First-principles data

r2SCAN+rVV10, for its lowest face gives Cs3Pd2Hg7 (space group I4/mmm) an E_surf of 0.19 J m⁻² and an electron work function of 2.47 eV.
DFT (r2SCAN) predicts that a neutral vacant O site in tetragonal ordered Hf0.75Zr0.25O2 (space group I-42m, #121) has a change in total cell magnetization due to one vacancy of 0.00 Bohr magnetons.
the study of a defect (r2SCAN, along one configuration coordinate) predicts that substitutional Fe on the Ge site in chalcopyrite MgGeP2 has a full width at half-maximum (FWHM) of the defect-related PL band at room temperature of 0.23 eV and a Huang-Rhys factor of the defect of 5.1.
DFT (r2SCAN) gives orthorhombic AlZnAsS (space group Pmm2, #25) an atomic volume of 21 Å3/atom.
Measurements on Sr3Ta6Si4O26 (P-62m) find a volume of 13.47 Å³/atom (diffraction). DFT (r2SCAN) predicts that Sr3Ta6Si4O26 (space group P-62m) has an atomic volume of 14 Å3/atom.
r2SCANh predicts that monoclinic Sn7Ti16HfO48 (space group C2/m, #12) has a net magnetization of 0.0 μ_B/atom.
r2SCAN+rVV10 predicts that monoclinic BiYS3 (space group P21/m, #11) has a net magnetization of 0.0 μ_B/atom.
DFT (r2SCAN) gives LiIrO3 (space group Pmma) (no spin) a density ρ of 7.98 g/cc, a cohesive energy E_c of 4.69 eV per atom and a total density of states (TDOS) at E_F of 0.509 per eV per atom.
DFT (r2SCAN) gives a rhombohedral Zn6Nb7(10-17) slab (space group R-3m, #166) a γ_surf of 2.2 J m⁻².
DFT-PBEsol gives ZrTi4N6 (space group C2/m) an atomic volume of 10 Å3/atom.
hybrid DFT (HSE06) gives orthorhombic V2InO5 (space group Cmcm, #63) (remark: the magnetic order is undecided) a net magnetization of 0.4 μ_B/atom.
DFT (r2SCAN) predicts that a rhombohedral HgTi11B24(01-12) slab (space group R-3m, #166) has a γ_surf of 2.9 J m⁻².
r2SCAN+rVV10 gives orthorhombic Fr3Sb2Cl9 (space group Pnma, #62) a net magnetization of 0.0 μ_B/atom.
RPBE predicts that a cubic Ir6Sc2B(111) slab (space group Fm-3m, #225) has a ΔE_CO* (RPBE) of -2.135 eV.
DFT-PBEsol gives orthorhombic Pt2LuSi (space group Pnma, #62) a net magnetization of 0.0 μ_B/atom.
When MnSrO3 (P63/mmc) is measured, the volume is 11.64 Å³/atom (diffraction). DFT (r2SCAN) gives 4H-MnSrO3 an atomic volume of 12 Å3/atom.
DFT (r2SCAN) gives Ba2CuZn (space group P63/mmc) an atomic volume of 38 Å3/atom.
DFT (r2SCAN) gives a rhombohedral NiPbSr3O6(10-11) slab (space group R-3c, #167) (remark: may be polar) a γ_surf of 1.0 J m⁻².
DFT (r2SCAN) gives a neutral vacant Y site in rhombohedral Co6ZrY (space group R3m, #160) a change in total cell magnetization due to one vacancy of 3.28 Bohr magnetons.
r2SCAN+D4 gives a monoclinic As2TeS6(110) slab (space group C2/m, #12) a γ_surf of 0.2 J m⁻².
In the lab, AlTi3C2 (P63/mmc) shows a density of 4.2 g/cm³ (312 MAX phase). DFT-PBEsol predicts that α-AlTi3C2 has a density ρ of 4.33 g/cc, a decomposition energy ΔE_d (compound minus competing phases) of -9 meV atom⁻¹ and a total density of states (TDOS) at E_F of 0.30 per eV per atom.
r2SCAN+rVV10 predicts that orthorhombic CdMg2SeS2 (space group Cmc21, #36) has a net magnetization of 0.0 μ_B/atom.
r2SCAN+rVV10 predicts that orthorhombic Sc5Sb4Te (space group Immm, #71) has an equilibrium crystal shape (ECS) elongation of 1.01, an equilibrium morphology flatness of 1.003, a ⟨γ⟩_Wulff of 0.70 J m⁻², an energy of formation of a 5 nm nanocrystal of -1.033 eV per atom and a Wadell sphericity of the Wulff polyhedron of 0.82.
r2SCAN+rVV10 gives monoclinic Be2CdTe3 (space group Cc, #9) a density ρ of 5.47 g/cc and a cohesive energy E_c of 3.21 eV per atom.
r2SCAN+rVV10 predicts that triclinic PdTe7Se32 (space group P1, #1) has a density ρ of 4.68 g/cc, a decomposition energy ΔE_d (compound minus competing phases) of 127 meV atom⁻¹ and a cohesive energy E_c of 2.60 eV per atom.
r2SCAN+rVV10 gives BaSrBiSbO6 (space group R3) a net magnetization of 0.0 μ_B/atom.
DFT (r2SCAN) gives tetragonal SnMgAg2S4 (space group P-42m, #111) a formation energy of the most stable exchange antisite pair of 0.27 eV.
DFT (r2SCAN) predicts that a tetragonal Al2ZnHf(212) slab (space group P4/mmm, #123) has a γ_surf of 1.8 J m⁻².
DFT (r2SCAN) predicts that the (11-1) surface of MoIn3Al8Sb12 (space group P1) has a γ_surf of 0.6 J m⁻².
DFT (r2SCAN) predicts that ScSiO (space group P4/nmm) has an atomic volume of 15 Å3/atom.
DFT (r2SCAN) predicts that a neutral vacant Mo site in tetragonal MoAl2O6 (space group P42/mnm, #136) has a change in total cell magnetization due to one vacancy of 2 Bohr magnetons.
r2SCAN+U gives CaV4O9 (space group P4/n) a modulus of rigidity of 47 GPa and a tensile modulus of 113 GPa.